Calculated properties

We ran r2SCAN on trigonal AlGaBAs3 in P3m1, #156 and found that its atomic volume is 19.8 Å3/atom.
When hexagonal NiSb (+2% [0001] uniaxial strain, lateral dimensions fixed) is calculated with PBEsol, the density of states within about 0.2 eV of the Fermi energy is 0.501 states/eV per atom, the average Fermi velocity is 6.222 10⁵ m/s, the strain energy per atom is 3.581 meV per atom and the uniaxial stress (+ tensile, − compressive) is 3.702 GPa.
We ran GW (G0W0@PBE) on monoclinic GaAl2P3 in Cc, #9 ((001) in-plane biaxial strain of +3%) and found that its calculated lowest direct band-gap energy E_dir is 2.416 eV.
When cubic TiPbO3 (relaxed from Pmmm) is calculated with r2SCAN (remark: doubtful: it includes the strain energy of another functional's geometry), the E_f is -2.56 eV per atom. When TiPbO3 (P4mm) is measured, the formation enthalpy is -1191 kJ/mol, or -2.468 eV/atom (single crystal, 298 K, Knudsen effusion mass spectrometry with DSC heat capacities).
We ran B3LYP on tetragonal NbScO4 in P-4m2, #115 and found that its calculated Eg is 3.55 eV. Experiment gives NbScO4 (monoclinic wolframite-type, P2/c) a band gap of 4.8 eV (powder, UV-vis diffuse reflectance).
When trigonal YLaO3 in P3m1, #156 is calculated with SevenNet-l3i5 (machine-learned potential), the lowest Γ-point phonon frequency excluding acoustic modes (imaginary reported as negative) is 109.1 1/cm.
When hcp Mn in P63/mmc (at 6 GPa) is calculated with PBEsol, the atomic volume is 10.1 Å3/atom. In the lab, Mn (I-43m) at ambient pressure shows a volume of 12.20 Å³/atom (diffraction).
When Na5Cl4Br in R-3m (-1.2% biaxial strain in the (0001) plane) is calculated with PBEsol, the mh* (harmonic average over directions) is 1.114 m0, the strain energy per atom is 1.244 meV per atom and the mean in-plane normal stress in the tension-positive convention is -0.536 GPa.
When a 2D sheet of SnZrS4 (uniaxial strain of +2.4% in the sheet plane, transverse to the shortest primitive vector) is calculated with PBEsol, the E_vac − E_CBM is 6.34 eV.
When a 2D sheet of SnSe2 (+3% equibiaxial in-plane strain) is calculated with PBEsol, the VBM depth below vacuum is 6.24 eV.
When Zr2CO in R-3m is calculated with PBE, the density of states within about 0.4 eV of the Fermi energy is 0.317 states/eV per atom.
We ran rev-vdW-DF2 on monoclinic WSnSe4 in P2/m, #10 (under 1 GPa) and found that its density of states within about 0.2 eV of the Fermi energy is 0.396 states/eV per atom.
We ran r2SCAN on HfTiO4 in Pmmm (+2% biaxial strain in the (001) plane) and found that its longest Ti bond length in the first coordination shell is 2.036 angstrom and its perpendicular strain ε⊥ along the (001) normal is -0.750 %.
When orthorhombic Ti3HfCN3 in Amm2, #38 is calculated with rVV10, the calculated Eg is 0.00 eV.
When monoclinic Ge2Si3 in C2/m, #12 ((001) in-plane biaxial strain of +1.2%) is calculated with PBEsol, the calculated Eg is 0.27 eV.
When Si5Ge7P16 in P1 is calculated with HSE06@PBE, the calculated Eg is 0.92 eV.